Compound, Symmetry, observed, Method, K0 [GPa]
MgHg2Te3, Cmc21, -, r²SCAN+rVV10, 41
F1 Mo1 Na3 O4, Pnma, -, DFT-r2SCAN, 39
IrCu2Zn5, I4/mmm, -, DFT-r2SCAN, 150
Mn1 Pd1 Se4 Ti1, Cm, -, DFT-r2SCAN, 61
In1 Na3 O8 P2, C2/m, -, DFT-r2SCAN, 81
As1 K1 Se2, Cc, -, r²SCAN+rVV10, 15
Cs2 F12 Li1 Rh3, R3̄m, -, DFT-r2SCAN, 48
In5 Pd1 Sc6, Cmmm, -, DFT-r2SCAN, 78
Ag2 Si3 Y2, Cmcm, -, DFT-r2SCAN, 103
Al2 Pt5 Sr1, Immm, -, DFT-r2SCAN, 146
Cr1 Ir6 V1, P6̄m2, -, DFT-r2SCAN, 328
Co2Pt2GeSi, P4mm, -, DFT-r2SCAN, 207
Na3MnF6, P21/c, -, r²SCAN+U, 52
MnPdO6, P1, -, r²SCAN+rVV10, 53
As2 Au1 Ti6, P6̄2m, -, DFT-r2SCAN, 145
KFe₄HC₁₃O₁₃, Cc, -, r²SCAN+rVV10, 16
Be1 Mg1 Se2, I4̄2d, -, DFT-r2SCAN, 62
B2 Ir2 Ni1 Y1, Cmmm, -, DFT-r2SCAN, 238
chalcopyrite zinc germanium arsenide, -, -, DFT-r2SCAN, 70
Ca2 Ga4 In1 Pt3, P4̄m2, -, DFT-r2SCAN, 99
S5 Ti1 Y2, Pnma, -, DFT-r2SCAN, 91
Mg1 O4 Te1, P2/c, -, DFT-r2SCAN, 141
Bi3 Zr4, I4̄3d, -, DFT-r2SCAN, 98
Ca2AuGe, P21/m, -, DFT-r2SCAN, 50
Rh2Ge, Pnma, -, DFT-r2SCAN, 222
zirconium trichloride, C2/m, -, r²SCAN+rVV10, 21
zinc iodate, P2₁, "bulk modulus 21.6 GPa (powder, high-pressure X-ray diffraction)", DFT-r2SCAN, 37
Ag2 Au9 Sr3, Immm, -, DFT-r2SCAN, 80
Fe1 Pt1 Rh1 Ti1, I4̄m2, -, DFT-r2SCAN, 212
La3TlC, Pm-3m, -, DFT-r2SCAN, 59
PdBr2, C2/c, -, r²SCAN+rVV10, 16
Al1 Ge3 Y2, Pnma, -, DFT-r2SCAN, 78